{"formula": "TiMo", "sg": "Pm3̄m", "xc": "DFT-LDA", "density [g/cm³]": 8.036, "mean distance to the nearest neighbour [Å]": 2.683, "lattice constant a [Å]": 3.098, "shortest distance from Mo to another atom [Å]": 2.683}
{"formula": "MgZr₂As₃Cl", "sg": "P4/mmm", "xc": "RPBE", "density of states within about 0.2 eV of the Fermi level [states/eV per atom]": 0.309}
{"formula": "monoclinic NaOH", "sg": "P21/m", "case": "+1.5% biaxial strain in the (010) plane", "xc": "DFT (PBEsol)", "lattice constant a [Å]": 3.458, "lattice constant b [Å]": 3.354, "lattice constant c [Å]": 5.740, "density [g/cm³]": 2.086, "mean distance to the nearest neighbour [Å]": 1.421, "shortest distance from H to its first shell of neighbours [Å]": 0.978, "lab value": "unstrained NaOH (Cmcm): density = 2.03 g/cm³"}
{"formula": "RuNi", "sg": "Pm-3m", "xc": "DFT (PBE)", "density of states within about 0.2 eV of the Fermi level [states/eV per atom]": 1.191, "mean Fermi velocity [10⁵ m/s]": 4.078}
{"formula": "zinc-blende ZnS", "sg": "F-43m", "case": "-1.2% biaxial strain in the (001) plane", "xc": "DFT (PBE)", "volume [Å³/atom]": 20, "lab value": "unstrained ZnS (F-43m): volume = 20.51 Å³/atom (diffraction)"}
{"formula": "hcp elemental manganese", "sg": "P6₃/mmc", "case": "at 6 GPa", "xc": "PET-OMat-S (machine-learned potential)", "volume [Å³/atom]": 10, "lab value": "Mn (I-43m) at ambient pressure: volume = 12.21 Å³/atom (298 K, diffraction)"}
{"formula": "Pt2Mo-type VNi₂", "sg": "Immm", "case": "-1% biaxial strain in the (100) plane", "xc": "r2SCAN meta-GGA", "lattice constant a [Å]": 2.531, "lattice constant b [Å]": 3.498, "lattice constant c [Å]": 7.467, "density [g/cm³]": 8.458, "mean distance to the nearest neighbour [Å]": 2.478, "shortest distance from V to its first shell of neighbours [Å]": 2.478, "lab value": "VNi2 (Immm): a = 2.559, b = 3.549, c = 7.641 Å (diffraction, on the paper's own axes)"}
{"formula": "HgMnTe2", "sg": "Cm", "case": "on the lattice of CdMnTe2", "xc": "HSE06 hybrid DFT", "net moment [μB/atom]": 0.0}